DFT results

Formula; Space group; System; Theory; Remark; Result; experiment
In4NP3; Amm2; -; PET-MAD-S 1.6 (machine-learned potential); without LO-TO splitting; highest-frequency Γ mode without LO–TO splitting 449 cm-1; -
ClK; P63/mmc; -; GGA-PBEsol; without LO-TO splitting; highest-frequency Γ mode without LO–TO splitting 155 cm-1; ClK (Fm-3m): highest zone-centre phonon 145.4 cm⁻¹
MoNSiW; Pmm2; -; PET-MAD-S 1.6 (machine-learned potential); -; enthalpy of formation -0.1 eV atom⁻¹; -
NbNi; Pmma; -; r2SCAN meta-GGA; -; atomic volume 14 Å³ per atom; -
MoN6W2; C222; at 1.5 gigapascals; HLE16; doubtful; "ε∞ (isotropic average) 14.45; static refractive index n(0) averaged over directions 3.801"; -
BMg3N3; P4/mmm; -; DFT-LDA; doubtful: the gap is so narrow that the bands may be inverted; hole effective mass mh* harmonically averaged over directions 0.775 m_0; -
STe2Zr; P21/m; using the TiTe2S cell parameters; DFT-LDA; -; D(E) averaged from about 0.2 eV below to about 0.2 eV above EF 0.210 states/eV per atom; -
AgCaPd2Zn2; P-3m1; -; GGA-PBEsol; -; enthalpy of formation -0.4 eV atom⁻¹; -
FrSe2Y; R-3m; [11-20] axis strained uniaxially by -1.6%; GGA-PBEsol; -; atomic volume 32 Å³ per atom; -
GaMnRh2; Fm-3m; -; PBEsol+DMFT; -; "largest lasting magnetic moment of any d shell in the paramagnetic regime 3.896 μ_B; largest equal-time local magnetic moment of any d shell 4.014 μ_B"; -
NbO6Pb2Ti; P4/mmm; biaxial ε∥ = -1%, (001) plane; HISS; without LO-TO splitting; highest-frequency Γ mode without LO–TO splitting 611 cm-1; -
Rb2InBiI6; R3; at 1 GPa; DFT-LDA; -; lowest Γ-point phonon frequency excluding acoustic modes (imaginary reported as negative) 18.78 cm-1; -
Cd2MnSe3; P63mc; -; r2SCAN meta-GGA; not the ground state; atomic volume 28 Å³ per atom; -
trigonal Se; P3121; -; PET-OMat-S+D3(BJ) (machine-learned potential); -; atomic volume 25 Å³ per atom; volume 26.10 Å³/atom (diffraction)
Br2LiO4Sb3; Amm2; -; SevenNet-l3i5+D3(BJ) (machine-learned potential); -; lowest Γ-point phonon frequency excluding acoustic modes (imaginary reported as negative) 59.90 cm-1; -
Al7Sn3; C2/m; -; HSE06 hybrid DFT; -; enthalpy of formation 0.2 eV atom⁻¹; -